First-principles data

monoclinic K₃Au₃H₄F₂ in #8 was studied in HISS, where its calculated lowest direct bandgap equals 3.983 eV. tetragonal MgHgSi₂Sb₄ in #82 was studied in HSE12s, where its calculated lowest direct bandgap equals 0.892 eV. monoclinic TlSbF₆ in #12 (-0.5% (001) biaxial strain) was studied in LDA, where its calculated lowest direct bandgap equals 4.239 eV. rhombohedral ordered K₀.₂Na₀.₈Br in #166 was studied in DD-r2SCANH+SOC, where its calculated lowest direct bandgap equals 7.066 eV. rhombohedral CdInAsS in #160 was studied in SOGGA11-X, where its calculated lowest direct bandgap equals 2.494 eV. Within HSE06, tetragonal GaB₂N₂P in #119 (-0.5% (110) biaxial strain) is found to have a calculated lowest direct bandgap of 1.939 eV. Within DD-RSH-CAM, Sc4Se3SCl4 in Fmm2 (-1% biaxial strain in the (001) plane) is found to have a calculated lowest direct bandgap of 3.083 eV. Within HSEsol, monoclinic LuSbCl₆ in #5 is found to have a calculated lowest direct bandgap of 4.457 eV. InGaI6 in C2 was studied in rVV10, where its calculated lowest direct bandgap equals 0.923 eV. Within HSE03, tetragonal Li₂YAlO₄ in #121 is found to have a calculated lowest direct bandgap of 6.839 eV. Within vdW-DF-cx, monoclinic Ca₂PdPtH₈ in #12 is found to have a calculated lowest direct bandgap of 1.735 eV. orthorhombic Sr₃ZnO₄ in #65 was studied in TPSS, where its calculated lowest direct bandgap equals 2.018 eV. Within DD-RSH-CAM, SrAsH in P21/m (-0.8% biaxial strain in the (010) plane) is found to have a calculated lowest direct bandgap of 1.588 eV. trigonal Ba₂MgF₆ in #164 was studied in DD-RSH-CAM, where its calculated lowest direct bandgap equals 13.45 eV. cubic Fr₂NaGaF₆ in #225 (fixed Fr₂NaInF₆ cell) was studied in LDA, where its calculated lowest direct bandgap equals 5.132 eV. alpha-rhombohedral B (uniaxial [112̄0] strain of +2.25%) was studied in HSE06, where its calculated lowest direct bandgap equals 2.709 eV. When B (amorphous) is measured, the smallest direct gap is 2.08 eV (298 K, onset of direct absorption, tentative assignment, 0.37 um film, optical absorption). tetragonal KBa₂BiO in #123 (fixed KBa₂SbO cell) was studied in PBEsol0, where its calculated lowest direct bandgap equals 1.324 eV. trigonal Ga₂AlP₂As in #156 (+2.4% (0001) biaxial strain) was studied in DSH, where its calculated lowest direct bandgap equals 1.990 eV. trigonal B₂Al₄P₅As in #156 (-0.75% (0001) biaxial strain) was studied in r²SCAN, where its calculated lowest direct bandgap equals 1.012 eV. Within HSE06, B5P3AsSb in R3m (+1.8% shear strain between [1-100] and [0001]) is found to have a calculated lowest direct bandgap of 2.471 eV, a strain energy per atom of 1.691 meV atom⁻¹ and a stress in shear of 2.271 GPa. Within GW (G0W0 from PBE), orthorhombic CsAuSe in #63 is found to have a calculated lowest direct bandgap of 3.140 eV. Within HSE06, orthorhombic tridymite (SiO2) in C2221 (-1% biaxial strain in the (001) plane) is found to have a calculated lowest direct bandgap of 7.461 eV. Measurements on unstrained SiO2 (P42/mnm) find an optical gap of 8.75 eV (single crystal, 290 K, optical absorption threshold). Within HSE06, CsHTe in P21/m is found to have a calculated lowest direct bandgap of 3.386 eV. monoclinic ordered Hf₀.₅Ti₀.₅Se₂ in #10 was studied in HSE06+D3(BJ), where its calculated lowest direct bandgap equals 0.425 eV. Within r²SCAN, InGaAl4P2Bi4 in Cm (remark: doubtful: the gap is so narrow that the bands may be crossed or inverted) is found to have a calculated lowest direct bandgap of 0.064 eV. orthorhombic Cs₂SnBrCl₃I₂ in #42 (+2% (100) biaxial strain) was studied in HSE06, where its calculated lowest direct bandgap equals 1.882 eV. Within HSE06, trigonal ordered Hg₀.₁₂₅Zn₀.₈₇₅Te in #156 is found to have a calculated lowest direct bandgap of 1.395 eV. rhombohedral MgBr₂ in #166 (fixed MgCl₂ cell) was studied in HSEsol, where its calculated lowest direct bandgap equals 5.965 eV. Experimentally, unstrained MgBr2 (P-3m1) has a band gap of 8.2 eV. trigonal InGa₃P₃Sb in #156 (at 3 GPa) was studied in HSE06, where its calculated lowest direct bandgap equals 0.384 eV. Within GFN1-xTB (tight binding), hexagonal WMoS₂Se₂ in #187 (remark: doubtful: it relaxed to a cell whose proportions differ from the given one's by over 8%) is found to have a calculated lowest direct bandgap of 1.421 eV. As measured, WMoS2Se2 (alloy, P63/mmc) has an optical gap of 1.74 eV (nanostructure, UV-Vis absorbance). tetragonal NaHgSbS₄ in #82 was studied in HSE06, where its calculated lowest direct bandgap equals 2.754 eV. Within PBEsol, MgMoN2 in P63/mmc is found to have a calculated lowest direct bandgap of 1.641 eV.